Simulation summary

formula  space group  case  method  remark  result  lab value
Li₆CTe  P6̄m2  -  PBEsol  -  density of states within about 0.2 eV of the Fermi level 0.110 states/eV per atom  -
chromium disulfide (CrS₂)  I4̄2d  -  LDA  -  density of states within about 0.2 eV of the Fermi level 0.460 states/eV per atom; spin polarisation near the Fermi level 70.23 %; largest spin moment on one atom 2.195 μB; energy relative to the octahedral (1T) structure 315.4 meV/atom  -
V₄P  Pm3̄m  -  LDA  doubtful  density of states within about 0.2 eV of the Fermi level 1.637 states/eV per atom  -
TiMoCoAu  P4mm  ε_biax = +1.6% in the (001) plane  PBEsol  -  density of states within about 0.2 eV of the Fermi level 1.072 states/eV per atom; mean Fermi velocity 2.476 10⁵ m/s  -
B2 AuZn  Pm3̄m  -  PBE  -  density of states within about 0.2 eV of the Fermi level 0.245 states/eV per atom; mean Fermi velocity 14.52 10⁵ m/s; shear modulus (Hill average) 18.24 GPa; Young's modulus (Hill average) 52.01 GPa; elastic constant C11 121.2 GPa; elastic constant C12 114.5 GPa  C11 147.4 GPa (single crystal, experiment), C12 126.3 GPa (single crystal, ultrasonic pulse echo)
WMoN₂  P3m1  -  RPBE  -  density of states within about 0.2 eV of the Fermi level 0.354 states/eV per atom  -
AuCuSn₂  Pnnm  +2% uniaxial deformation along [010]  SCAN  -  density of states within about 0.2 eV of the Fermi level 0.312 states/eV per atom  -
WC-type niobium nitride  P6̄m2  +1% strain along [0001], no Poisson relaxation  PBE  -  density of states within about 0.2 eV of the Fermi level 0.107 states/eV per atom; energy relative to the unstrained cell 2.416 meV/atom; uniaxial stress, positive in tension 7.251 GPa  -
half-Heusler MgNiBi  F-43m  at 1 GPa  r2SCAN  -  density of states within about 0.2 eV of the Fermi level 0.467 states/eV per atom; mean Fermi velocity 7.007 10⁵ m/s  -
PdRuCo₈  P2/m  ε_biax = -1% in the (010) plane  PBEsol  -  density of states within about 0.2 eV of the Fermi level 1.266 states/eV per atom; spin polarisation near the Fermi level -37.74 %; largest spin moment on one atom 1.757 μB; energy relative to the unstrained cell 3.173 meV/atom; mean in-plane stress, positive in tension -4.427 GPa  -
IrNiCu  P3m1  -  PBEsol  -  density of states within about 0.2 eV of the Fermi level 1.163 states/eV per atom; mean Fermi velocity 2.808 10⁵ m/s; spin polarisation near the Fermi level -12.87 %; largest spin moment on one atom 0.448 μB  -
fcc palladium  -  -  r2SCAN  -  density of states within about 0.2 eV of the Fermi level 2.059 states/eV per atom; mean Fermi velocity 2.915 10⁵ m/s; shear modulus (Hill average) 40.92 GPa; Young's modulus (Hill average) 114.4 GPa; elastic constant C11 214.1 GPa; elastic constant C12 171.6 GPa  shear modulus 50 GPa, Young's modulus 124 GPa (298 K), C11 221 GPa (fcc, single crystal), C12 177.1 GPa (single crystal, 293 K, ultrasonic)
Mg₂MoN₂F  P6̄m2  -  rSCAN  -  density of states within about 0.2 eV of the Fermi level 0.324 states/eV per atom  -
bismuth ferrite (BiFeO₃)  R3c  NM calculation  r2SCAN  -  density of states within about 0.2 eV of the Fermi level 0.839 states/eV per atom  -
rock-salt zirconium nitride  Fm3̄m  -  SCAN  -  density of states within about 0.2 eV of the Fermi level 0.320 states/eV per atom; mean Fermi velocity 10.52 10⁵ m/s  -
Nb₃CN₂  P3̄m1  -  PBE  -  density of states within about 0.2 eV of the Fermi level 0.433 states/eV per atom  -
NiAuPd₂In₂  P3m1  in the unit cell of NiAuCu₂In₂  PBEsol  -  density of states within about 0.2 eV of the Fermi level 0.407 states/eV per atom  -
LuAuSn  F-43m  -1.6% uniaxial strain along [001]  PBE+D3(BJ)  -  density of states within about 0.2 eV of the Fermi level 0.077 states/eV per atom  -
B1 cadmium telluride  -  -  PBE  -  density of states within about 0.2 eV of the Fermi level 0.446 states/eV per atom; mean Fermi velocity 5.329 10⁵ m/s  -
Ni3In4  I4/mmm  -  PBEsol  -  density of states within about 0.2 eV of the Fermi level 0.512 states/eV per atom  -
NaCl-type zirconium monoarsenide  -  ε_biax = +0.5% in the (001) plane  PBEsol  -  density of states within about 0.2 eV of the Fermi level 0.501 states/eV per atom; mean Fermi velocity 7.299 10⁵ m/s; mean in-plane stress, positive in tension 1.639 GPa  -
iron(II) sulfide (FeS)  P6₃/mmc  pressure: 2 GPa  PBE  doubtful  density of states within about 0.2 eV of the Fermi level 0.992 states/eV per atom; mean Fermi velocity 2.683 10⁵ m/s  -
θ-Ni2Si  P63/mmc  at 5 GPa  PBE  -  density of states within about 0.2 eV of the Fermi level 0.549 states/eV per atom  -
L12 Fe3Ni  Pm-3m  -3.6% biaxial strain in the (111) plane  revTPSS  -  density of states within about 0.2 eV of the Fermi level 1.241 states/eV per atom; spin polarisation near the Fermi level 16.07 %; largest spin moment on one atom 1.770 μB  -
ThPb₃  Pm3̄m  -  r2SCAN  doubtful  density of states within about 0.2 eV of the Fermi level 0.790 states/eV per atom; mean Fermi velocity 5.767 10⁵ m/s  -
PdRu₃  Pm3̄m  -  r2SCAN  -  density of states within about 0.2 eV of the Fermi level 1.135 states/eV per atom; mean Fermi velocity 5.300 10⁵ m/s  -
Co₂NiSi₆  I4/mmm  ε_biax = +1% in the (001) plane  PBE  -  density of states within about 0.2 eV of the Fermi level 0.248 states/eV per atom  -
Fe₅Co₄Ni  P4/mmm  -  RPBE  -  density of states within about 0.2 eV of the Fermi level 0.856 states/eV per atom; spin polarisation near the Fermi level -67.65 %; largest spin moment on one atom 2.777 μB  -
RbBi₂  Fd3̄m  -  r2SCAN+D4  doubtful  density of states within about 0.2 eV of the Fermi level 0.643 states/eV per atom  -
Ti₂Hf₂VN₅  I4mm  -  PBEsol  -  density of states within about 0.2 eV of the Fermi level 0.496 states/eV per atom; spin polarisation near the Fermi level 5.64 %; largest spin moment on one atom 0.264 μB  -
MoRu  R-3m  -  PBEsol  -  density of states within about 0.2 eV of the Fermi level 1.037 states/eV per atom; mean Fermi velocity 5.410 10⁵ m/s; energy relative to the Amm2 structure -32.42 meV/atom  -
Zr₂W₂C₃  R3m  -  r2SCAN  -  density of states within about 0.2 eV of the Fermi level 0.416 states/eV per atom  -